Hf2GeN (P63/mmc) was studied in DFT-HSE06, where its computed energy gap equals 0.00 eV. Within HSEsol, AlB2-type YB2 is found to have a computed energy gap of 0.00 eV. Experimentally, YB2 (P6/mmm) has a band gap of 0 eV (metallic, no gap). Within DFT-PBEsol, HgPbSe2 (Pmc21) is found to have a computed energy gap of 0.66 eV. Ti4C3Si (Pmm2) was studied in DFT-PBEsol, where its computed energy gap equals 0.00 eV. Within DFT (LDA), K2RbIrH6 (Fm-3m) is found to have a computed energy gap of 3.35 eV. SrGaSi (P-6m2) was studied in HISS+SOC, where its computed energy gap equals 0.00 eV. Na2YBiTe4 (P2/m) was studied in DFT-HSE06, where its computed energy gap equals 1.91 eV. Within SG4, PdSn (P63/mmc) is found to have a computed energy gap of 0.00 eV. When PdSn (B31, Pnma) is measured, the band gap is 0 eV (a metal, no gap). Bi4SOSe2Cl4 (Cm) (+4.5% uniaxial strain along [001]) was studied in HSE06+D3(BJ), where its computed energy gap equals 2.17 eV. hcp Ir (P63/mmc) (+1.2% biaxial strain in the (11-20) plane) was studied in r2SCAN+SOC, where its computed energy gap equals 0.00 eV. In experiments on unstrained Ir (Fm-3m), the band gap is 0 eV (a metal, no gap). K3YNb2O8 (P-3m1) was studied in DFT-HSE06, where its computed energy gap equals 5.95 eV. Within EV93, chalcopyrite MgSiAs2 (+1.8% shear strain between [001] and [100]) is found to have a computed energy gap of 1.60 eV. Experimentally, unstrained MgSiAs2 (I-42d) has an optical gap of 1.83 eV (at an unstated temperature).